Calculated properties

crystal & case & method & remark & result & lab value \\
\hline
gas-phase reaction InMe2(dmae) → InMe2 + dmae & dmae: 2-dimethylaminoethoxo & a collision-limit estimate on r2SCAN-D4//PBE0-D3(BJ) & not checked against measurements & log10 of an upper bound on the high-pressure rate constant in s⁻¹ (200 °C) -18.1; log10 of an upper bound on the high-pressure rate constant in s⁻¹ (300 °C) -11.4; log10 of an upper bound on the high-pressure rate constant in s⁻¹ (400 °C) -6.6 & - \\
Ga$_{0.75}$Sc$_{0.25}$N (wurtzite), B content 12.5% of cation sites & unstressed single-domain crystal, disorder represented by a single Ga$_{30}$Sc$_{12}$B$_6$N$_{48}$ quasirandom cell & r2SCAN+rVV10 & this method missed its lab check & piezoelectric constant d33 13.4 pm/V; piezoelectric constant d31 -5.0 pm/V; piezoelectric constant d15 -2.2 pm/V; piezoelectric constant d33,f of a clamped film (along c) 8.47 pm/V & - \\
reaction Ga(CF$_3$)$_2$(g) + e⁻ → Ga(CF$_3$)⁺(g) + CF$_3$⁻(g) + e⁻ & - & r2SCAN-D4//ωB97X-D3(BJ) & not checked against measurements & thermochemical threshold energy at 0 K 8.07 eV & - \\
amorphous In-Ga-Zn-O (In:Ga:Zn = 1:1:4) & Zn atom (neighbours O at 1.99, 2.00, 2.01 and 2.04 Å; H at 1.70 Å; nearest metal Zn at 3.02 Å; 1.7 Å from the defect) at interstitial H (charge 0; as H on metal; nearest metals Zn at 1.7 Å, Zn at 1.7 Å, Zn at 3.3 Å, Ga at 3.4 Å and In at 3.5 Å) & LAK on r2SCAN geometries & a learned potential made the glass; the structure isn't a minimum in HSE06; this form is never the stable one in HSE06 & net s spin on the atom (in its PAW sphere) -0.011 electrons; net p spin on the atom (in its PAW sphere) -0.005 electrons; net d spin on the atom (in its PAW sphere) 0.090 electrons & - \\
spinel Co$_3$O$_4$ & - & rev-vdW-DF2 & open d shells are described poorly without a U & volume 9.3 Å³/atom & volume = 9.37 Å³/atom (diffraction) \\
amorphous InGaZnO$_4$ with a low mass density of 4.75 g cm⁻³ & O atom (neighbours Zn at 1.79 Å (which has 3 O), In at 2.09 Å (5 O), In at 2.26 Å (5 O); 3.45 Å from the defect) at an O vacancy (charge +1; the missing O was bonded to 2 In and 1 Zn; nearest metals In at 2.0 Å, In at 2.5 Å, Zn at 2.7 Å, Ga at 3.3 Å and In at 3.6 Å) & r2SCAN & not checked against measurements; a learned potential made the glass; this form is never the stable one in HSE06 & isotropic ¹⁷O hyperfine coupling -45.4 MHz; principal ¹⁷O hyperfine value (smallest in size) -28.3 MHz; principal ¹⁷O hyperfine value (middle in size) -28.7 MHz; principal ¹⁷O hyperfine value (largest in size) -79.0 MHz & - \\
gas-phase ion-pair formation e⁻ + BaMe → Ba⁺ + CH3⁻ + e⁻ & - & ωB97M-V//ωB97X-D3(BJ) & not checked against measurements & thermochemical threshold energy at 0 K 6.90 eV & - \\
dissociation of adsorbed CH$_2$C into CHC* and H* on Si-terminated NiSi$_2$(111) & - & harmonic transition-state theory on optB88-vdW//rev-vdW-DF2 & the same calculation in rev-vdW-DF2 missed its lab check on barriers & log10 of the forward rate constant in s⁻¹ (200 °C) 0.3; log10 of the forward rate constant in s⁻¹ (300 °C) 2.8; log10 of the forward rate constant in s⁻¹ (400 °C) 4.5; log10 of the backward rate constant in s⁻¹ (300 °C, per site at unit coverages) 7.1 & - \\